When Rb2CaThSe4 (P2/m) is calculated with GGA-PBEsol (remark: doubtful), the mh* (harmonic average over directions) is 1.086 m0.
When the yttrium selenide Y2Se3 (R-3m, rhombohedral) is calculated with HSE06+D3, the calculated lowest direct bandgap is 3.215 eV.
When TiGaB (P-6m2) (+1% biaxial strain in the (0001) plane) is calculated with HSE06 hybrid DFT, the average DOS within approximately ±0.2 eV of the Fermi level is 0.111 states/eV per atom, the E_strain is 3.569 meV atom⁻¹ and the half-trace of the in-plane stress tensor (compression negative) is 4.539 GPa.
When the Ta-Ni-Al compound TaNi2Al (P4/mmm, tetragonal) is calculated with HSE06 hybrid DFT, the second-order elastic constant C33 is 292.6 GPa, the second-order elastic constant C44 is 128.8 GPa, the ν_VRH is 0.320, the longitudinal sound velocity vl (polycrystalline) is 5.382 km/s, the polycrystalline shear wave velocity is 2.768 km/s and the Debye temperature (elastic) is 394.3 K. In experiments on TaNi2Al (Fm-3m), the Debye temperature is 299 K (calorimetric, low-temperature specific heat).
We ran r2SCAN+rVV10 on ZrCo5 (F-43m) and found that its average volume per atom is 12.5 Å³/atom.
When LaF2I (R-3m, rhombohedral) is calculated with CHGNet 0.3.0+D3(BJ) (machine-learned potential) (remark: without LO-TO splitting), the top zone-centre optical mode is 321 cm⁻¹.
When zinc-blende AlP (F-43m) is calculated with r2SCAN+D3(BJ)-ATM, the average volume per atom is 20.4 Å³/atom.
We ran DFT-LDA on Ti3Cu (Fm-3m) (on the lattice of Ti3Ir) and found that its average DOS within approximately ±0.2 eV of the Fermi level is 1.537 states/eV per atom, its Fermi-surface average of vF is 1.979 10⁵ m/s and its maximum site-projected spin moment is 0.000 μ_B.
We ran r2SCAN+rVV10 on MgMnNi4Au2N2 (I4/mmm, tetragonal) (remark: not the ground state) and found that its average volume per atom is 11.6 Å³/atom.
We ran GGA-PBEsol on Ga2AlP2As (Cm, monoclinic) and found that its direction-averaged optical dielectric constant is 10.54 and its n_avg (long-wavelength limit, mean over directions) is 3.246.
When ordered Zn0.75Cd0.25S (Pm-3m, cubic) is calculated with HSE06 hybrid DFT (remark: doubtful), the calculated energy band gap is 0.42 eV. In the lab, Zn0.75Cd0.25S (alloy, P63mc) shows a band gap of 3.2 eV (film, optical absorption).
We ran r2SCAN meta-GGA on the Sr-Ca-Rh-Mg compound SrCaRh3Mg (R3m, rhombohedral) and found that its max. Γ phonon freq. (computed cell) is 317.4 cm⁻¹ and its ΔH_mix relative to Ca2Rh3Mg (R-3m) and Sr2Rh3Mg (R-3m) is 9.000 meV atom⁻¹.
When ordered Ag2ZnIn0.5Ga0.5 (Cmmm, orthorhombic) (+0.75% uniaxial strain parallel to [001]) is calculated with r2SCAN meta-GGA (remark: without LO-TO splitting), the top zone-centre optical mode is 170 cm⁻¹.
We ran r2SCAN meta-GGA on HfPdCoSi2 (I-4m2) and found that its phonon resistivity ρph perpendicular to c at T = 300 K is 39.87 uOhm cm, its 300 K lattice-scattering resistivity along c is 12.14 uOhm cm, its λe-ph is 0.352 and its electronic mean free path ℓ at 300 K is 6.513 nm.
When the rhenium nickel palladium selenide ReNiPdSe6 (P312, trigonal) is calculated with HSE06 hybrid DFT, the average DOS within approximately ±0.2 eV of the Fermi level is 0.608 states/eV per atom.
When kotulskite (PdTe) (P6_3/mmc, hexagonal) (+2.4% biaxial strain parallel to (10-10), zero out-of-plane strain) is calculated with HSE06 hybrid DFT, the calculated energy band gap is 0.00 eV. In experiments on unstrained PdTe (NiAs type, P63/mmc), the band gap is 0 eV (a metal, no gap).